{"formula": "Cu2ZnHfSe4", "sg": "I-4", "xc": "mBEEF", "remark": "doubtful", "directional harmonic mean hole mass ⟨1/mh*⟩⁻¹ [m_0]": 0.848}
{"formula": "ordered GaI0.5Br0.5", "sg": "C2/m", "xc": "r²SCAN+D3(BJ)", "remark": "doubtful", "average electron effective mass [m_0]": 0.17}
{"formula": "GeGa2O4", "sg": "Ama2", "xc": "DFT-HSE06", "calculated Eg (direct) [eV]": 4.733}
{"formula": "Ta4Nb3W", "sg": "P4/mmm", "xc": "DFT-r2SCAN", "300 K lattice-scattering resistivity in the basal plane [micro-ohm cm]": 15.17, "300 K lattice-scattering resistivity along c [micro-ohm cm]": 23.39, "electron-phonon mass enhancement parameter λ": 0.958, "average distance an electron travels between collisions at 300 K [nm]": 3.403}
{"formula": "CuIn2SbSe2", "sg": "I-4m2", "case": "with the lattice vectors of CuIn2AsSe2", "xc": "DFT-PBEsol", "wavenumber of the lowest-lying optical phonon at the Brillouin zone centre (negative if imaginary) [cm-1]": 14.98}
{"formula": "Pb2MgSnSe4", "sg": "P2/m", "case": "+2.25% [010] uniaxial strain, lateral dimensions fixed", "xc": "r²SCAN+rVV10+SOC", "calculated bandgap energy [eV]": 0.2}
{"formula": "ordered Ta0.5Nb0.5As0.5P0.5", "sg": "Pc", "xc": "DFT-PBEsol", "remark": "without LO-TO splitting", "top zone-centre optical mode [cm-1]": 382}
{"formula": "LiGaSe2", "sg": "P3m1", "measured": "LiGaSe2 (Pna21): volume 22.98 Å³/atom (diffraction)", "xc": "rev-vdW-DF2", "cell volume per atom [Å³/atom]": 24}
{"formula": "CsNaPdH2", "sg": "I4mm", "case": "+1.5% isotropic strain within the (001) plane", "xc": "DFT-r2SCAN", "cell volume per atom [Å³/atom]": 23}
{"formula": "TiNiCuAl", "sg": "F-43m", "case": "(001) in-plane biaxial strain of +1%, no out-of-plane cell relaxation", "xc": "DFT-PBEsol", "wavenumber of the lowest-lying optical phonon at the Brillouin zone centre (negative if imaginary) [cm-1]": 124.4}
{"formula": "ordered In0.5Ga0.5N", "sg": "R-3m", "case": "with the lattice vectors of ScGaN2", "measured": "In0.5Ga0.5N (alloy, wurtzite, P63mc): band gap 1.75 eV (film, 295 K, optical absorption)", "xc": "mBJ", "calculated bandgap energy [eV]": 2.4}
{"formula": "Be3Zn2SeTe4", "sg": "R3m", "case": "-1.5% uniaxial strain along [11-20]", "xc": "DFT-r2SCAN", "energy relative to the unstrained structure [meV atom⁻¹]": 1.564, "uniaxial normal stress (compression negative) [GPa]": -1.420}